DFT results

Task: estimate the GGA-PBE result for MnO3Ti-I.
Answer: volume 10.9 A^3/atom
As measured, it has a volume of 10.89 Å³/atom (diffraction).

Q: What does GGA-PBEsol give for HfZrN2 (P-6m2)?
A: The volume is 11.6 A^3/atom.

Q: What does GGA-PBEsol give for O5TiW (No. 107) (at 8 gigapascals)?
A: The volume is 16.3 A^3/atom.

Task: estimate the GGA-PBEsol result for YAu2 (P6/mmm) (at 3 GPa).
Answer: volume 20.1 A^3/atom

Q: What does GGA-PBE give for Co2PdPt (No. 99) (-1.2% isotropic strain within the (110) plane)?
A: The volume is 13.3 A^3/atom.

Q: What does GGA-PBE give for ClIn5S5 (No. 11)?
A: The volume is 25.2 A^3/atom.
Measurements on ClIn5S5 (P21/m) find a volume of 23.65 Å³/atom (diffraction).

Q: What does GGA-PBE give for TaNb3As2P2 (Cm) (-0.8% uniaxial strain along [010])?
A: The volume is 16.8 A^3/atom.

Q: What does PBE+U give for CoO6WZn2 (No. 146)?
A: The volume is 11.2 A^3/atom.